| Crystal | Symmetry | Case | expt. | Functional | Remark | Result |
|---|---|---|---|---|---|---|
| hexagonal Cd$_{4}$Sb$_{2}$Se | No. 187 | - | - | LDA | - | enthalpy of formation 0.01 eV/atom |
| BaPbN2C2S2Cl2 | Pm | -2.4% uniaxial strain along [010], other dimensions held | - | WC | - | strain energy 2.099 meV per atom; longitudinal stress in uniaxial tension (+) or compression (−) -1.340 GPa |
| orthorhombic BaSnTi$_{2}$O$_{6}$ | No. 38 | - | - | PBEsol | - | enthalpy of formation -2.80 eV/atom |
| trigonal InGaAlSb$_{3}$ | No. 156 | - | - | PBEsol | doubtful | elastic stiffness coefficient c$_{44}$ 21.75 GPa; Poisson's ratio ν$_{H}$ in the Hill approximation 0.340; empirically estimated Vickers hardness 2.635 GPa; longitudinal wave velocity of the polycrystalline aggregate 3.728 km s⁻¹; S-wave velocity of the polycrystalline material 1.836 km s⁻¹; Debye temperature from elastic constants 195.7 K |
| WMoSe2Te2 | P-6m2 | - | - | LDA | doubtful | conduction-band effective mass 0.47 m0 |
| trigonal Al$_{2}$NP | No. 156 | - | - | PBEsol | - | density ρ 2.746 g/cm³; mean NN distance 2.051 Å; unit-cell parameter a 3.484 Å; lattice parameter c 17.08 Å |
| tetragonal LiBGeO$_{4}$ | No. 82 | -2.4% (001) biaxial strain | unstrained LiBGeO4 (I-4): a = 4.508 Å (powder XRD) | PBEsol | - | unit-cell parameter a 4.402 Å; lattice parameter c 7.072 Å; density ρ 3.742 g/cm³; mean NN distance 1.582 Å; shortest center-to-vertex distance in the O coordination polyhedron 1.473 Å; first-shell O bond distance (max.) 1.473 Å |
| HgCoAs2O7 | C2/c | - | - | PBE+U | - | enthalpy of formation -1.43 eV/atom |